Computed values

Tm2LaCo4Si4 in Immm by PBE -> volume 16.7 Å3/atom
Zn$_2$HgCdS$_4$ in P3m1 by MACE-MPA-0 (machine-learned potential) -> volume 23.3 Å3/atom
PdIr2GeSi2 in P4mm, at 4 GPa by MACE-MPA-0 (machine-learned potential) -> volume 14.2 Å3/atom
Sn$_2$CO$_6$ in C2 by LDA -> volume 11.8 Å3/atom
cesium tantalum niobium oxide (Cs3TaNb2O9) in P4mm by LDA -> volume 16.9 Å3/atom
Sn$_3$CuNi in P3m1 by BLYP -> volume 22.7 Å3/atom
TiBiFe2O6 in R3, at 3 GPa by PET-OMat-S (machine-learned potential) (remark: not the ground state) -> volume 11.9 Å3/atom
AlGaLa$_2$S$_6$ in C2/m by MACE-MPA-0 (machine-learned potential) -> volume 21.2 Å3/atom
GaAlO3 in R-3c by MACE-MPA-0 (machine-learned potential) -> volume 9.5 Å3/atom
Pd$_2$GeSi in P4/mmm, at a pressure of 8 GPa by rSCAN -> volume 14.2 Å3/atom
GaAlCs$_2$S$_4$ in C2, biaxially strained by -1.2% in the (001) plane by r2SCAN -> volume 30.8 Å3/atom
Hf$_4$N$_3$ in I4/mmm, [001] axis strained uniaxially by +1.5% by PBEsol -> volume 13.1 Å3/atom
AlInN$_2$ in Cm by PBE -> volume 13.1 Å3/atom
TiZrO$_4$ in I-4m2, [110] axis strained uniaxially by -1.2% by PET-OMAD-S (machine-learned potential) -> volume 12.7 Å3/atom
ZnMg$_7$O$_8$ in Cmmm, [100] axis strained uniaxially by -1.5% by rigid-ion Morse (force field) -> volume 9.4 Å3/atom
ZnHgS$_2$ in P3m1, [11-20] axis strained uniaxially by -3% by SevenNet-l3i5 (machine-learned potential) -> volume 23.3 Å3/atom
TiSi$_2$O$_6$ in C2 by rigid-ion Morse (force field) -> volume 14.4 Å3/atom
14H-SiC in P3m1 by PET-OMat-S (machine-learned potential) -> volume 10.5 Å3/atom [measured: volume 10.35 Å³/atom (diffraction)]
MoReTaP$_3$ in Amm2 by PBEsol -> volume 14.5 Å3/atom
wurtzite AlP by PBE -> volume 20.9 Å3/atom
Ti3V2N5 in R-3m by PBEsol -> volume 8.9 Å3/atom
Si$_2$CGe in Cm, [100] axis strained uniaxially by +1.2% by PET-OMAD-S (machine-learned potential) -> volume 15.1 Å3/atom
KGeAsF$_2$ in P-6m2, at a pressure of 1.5 GPa by PET-MAD-S 1.6 (machine-learned potential) -> volume 19.4 Å3/atom
Ga$_2$NAs in P3m1, biaxially strained by +1% in the (10-10) plane by PBE+D3 -> volume 17.3 Å3/atom
PbGe2SnTe5 in P3m1, at 2 GPa by r²SCAN+rVV10 -> volume 28.7 Å3/atom
ThSe$_2$ in Pnma by optB88-vdW -> volume 25.9 Å3/atom [measured: volume 25.41 Å³/atom (diffraction)]
B2 RuTa by PBEsol -> volume 15.5 Å3/atom [measured: volume 16.19 Å³/atom (diffraction)]
spinel Rh$_2$MgO$_4$ in Fd-3m, biaxially strained by +2% in the (111) plane by PBEsol -> volume 11.3 Å3/atom [measured: unstrained Rh2MgO4 (Fd-3m): volume 11.08 Å³/atom (diffraction)]
AlScO$_3$ in Cm, biaxially strained by +1% in the (100) plane by rigid-ion Morse (force field) -> volume 11.2 Å3/atom [measured: unstrained AlScO3 (Pnma): volume 9.30 Å³/atom (293 K, diffraction)]
ScBiO$_3$ in Pm-3m by PBE -> volume 13.5 Å3/atom [measured: ScBiO3 (C2): volume 13.73 Å³/atom (diffraction)]
InBAsBi in R3m by PBE+D3(BJ) -> volume 24.8 Å3/atom
AlBP$_2$ in P3m1 by PET-OMat-S (machine-learned potential) -> volume 16.1 Å3/atom